Simulation summary

C$_5$H$_9$NO$_3$S (P1, #1) by rVV10 -> formation enthalpy -0.5 eV/atom
Ta$_3$NbRu$_2$ (P$\bar{1}$, #2) by r2SCAN+SOC (remark: doubtful: it includes the strain energy of another functional's geometry) -> formation enthalpy -0.3 eV/atom
ScRhAuSn (I-4m2) by DFT-PBEsol -> formation enthalpy -0.7 eV/atom
Ti$_3$Ru$_4$ (I4/mmm, #139) by BEEF-vdW -> formation enthalpy -0.3 eV/atom
Ba$_2$CN$_2$H$_2$ (P$\bar{3}$m1, #164) by RPA@r2SCAN -> formation enthalpy -0.7 eV/atom
TlGaSeTe (R3m, #160) by optB88-vdW (remark: doubtful: it includes the strain energy of another functional's geometry) -> formation enthalpy -0.3 eV/atom
Ge6SnSSe6 (R3m) by DFT-r2SCAN -> formation enthalpy -0.2 eV/atom
TaS2 (P21/c) by DFT-HSE06 (remark: doubtful: it includes the strain energy of another functional's geometry) -> formation enthalpy -1.0 eV/atom [expt.: TaS2 (P63/mmc): formation enthalpy = -354 kJ/mol (powder, Kubaschewski's thermochemical tables)]
Pb$_2$HgSnS$_4$ (R$\bar{3}$m, #166) by optB86b-vdW (remark: doubtful: it includes the strain energy of another functional's geometry) -> formation enthalpy -0.5 eV/atom
Ag$_3$VSSe$_3$ (R3m, #160) by BLYP (remark: doubtful: it includes the strain energy of another functional's geometry) -> formation enthalpy -0.4 eV/atom
Ti3NbAl2N2 (P3m1) by rSCAN (remark: doubtful: it includes the strain energy of another functional's geometry) -> formation enthalpy -1.2 eV/atom
Ba$_2$CaMgCd$_2$P$_2$As$_2$ (Cm, #8) by DFT-r2SCAN -> formation enthalpy -1.0 eV/atom